Calculated properties

CoLiF4 (P2_1/c), spins alternating (001) planes
functional: PBEsol
highest spin moment of any atom: 3.003 μ_B
experiment: CoLiF4 (P21/c): ordered moment = 3.62 μB (for Co, at 2 K, by neutron diffraction, on a powder)

VPbSe3 (Pm-3m)
functional: LDA+U
remark: not the ground state; doubtful
highest spin moment of any atom: 1.900 μ_B

GaFeLa2O6 (R-3)
functional: r²SCAN
highest spin moment of any atom: 4.098 μ_B

GaFeBi2O6 (R3)
functional: LDA+U
highest spin moment of any atom: 4.080 μ_B

VSeTe, freestanding sheet
functional: PBEsol
highest spin moment of any atom: 1.003 μ_B

Al9Cr3Be (P6_3/mmc)
functional: PBE
highest spin moment of any atom: 0.000 μ_B

Ni2Cr3CGe3 (P63/mcm)
functional: PBE
highest spin moment of any atom: 0.730 μ_B

HgInNaGd (P4/nmm)
functional: r²SCAN
highest spin moment of any atom: 7.155 μ_B

AsFe2SbO6 (R3m)
functional: PBEsol
remark: not the ground state
highest spin moment of any atom: 3.658 μ_B

spinel tricobalt tetroxide
functional: PBEsol
highest spin moment of any atom: 2.204 μ_B
experiment: ordered moment = 3.02 μB (normal spinel, for Co)

CoAg2O2 (R-3m)
functional: RPBE
highest spin moment of any atom: 0.193 μ_B

GaVZn4O7 (C2/c)
functional: PBE+U
highest spin moment of any atom: 1.930 μ_B